compound & space group & theory & remark & result & experimental value \\
\hline
titanium dibromide & P$\bar{3}$m1, no. 164 & r2SCAN+rVV10 & - & maximum local magnetic moment 1.50 μB; spontaneous magnetization 0.00 T & - \\
Ni$_4$UO$_5$ & I4/m, no. 87 & r2SCAN+U & the magnetic order is undecided & maximum local magnetic moment 1.45 μB; spontaneous magnetization 0.17 T; absolute DOS spin polarization at E$_F$ 33 %; energy gain of the FM state over the most stable alternative spin configuration -36 meV per magnetic atom & - \\
lanthanum monogermanide & Cmcm, no. 63 & r2SCAN+rVV10 & - & maximum local magnetic moment 0.12 μB; spontaneous magnetization 0.08 T; absolute DOS spin polarization at E$_F$ 19 %; energy gain of the FM state over the most stable alternative spin configuration 8 meV per magnetic atom & - \\
NbVB4 & Immm & r2SCAN & - & maximum local magnetic moment 0.73 μB; spontaneous magnetization 0.00 T; absolute DOS spin polarization at E$_F$ 0.0 %; energy gain of the FM state over the most stable alternative spin configuration -14 meV per magnetic atom & - \\
BaMnGe & P4/nmm, no. 129 & r2SCAN & - & maximum local magnetic moment 4.09 μB; spontaneous magnetization 0.00 T; absolute DOS spin polarization at E$_F$ 0.0 %; energy gain of the FM state over the most stable alternative spin configuration -233 meV per magnetic atom & ordered moment 3.7 μB (powder, for Mn, neutron diffraction) \\
zincblende cobalt monoxide & - & r2SCAN & - & maximum local magnetic moment 2.28 μB; spontaneous magnetization 0.00 T; energy gain of the FM state over the most stable alternative spin configuration -140 meV per magnetic atom & CoO (NaCl type): ordered moment 3.8 μB (for Co, low temperature, type 2 structure, moment 11.5 deg from [001], neutron diffraction) \\
Rb$_2$InCrI$_6$ & P$\bar{1}$, no. 2 & r2SCAN & - & maximum local magnetic moment 3.32 μB; spontaneous magnetization 0.00 T; energy gain of the FM state over the most stable alternative spin configuration -35 meV per magnetic atom & - \\
Zr$_6$TcSb$_2$ & P$\bar{6}$2m, no. 189 & r2SCAN & - & maximum local magnetic moment 0.11 μB; spontaneous magnetization 0.03 T; absolute DOS spin polarization at E$_F$ 34 % & - \\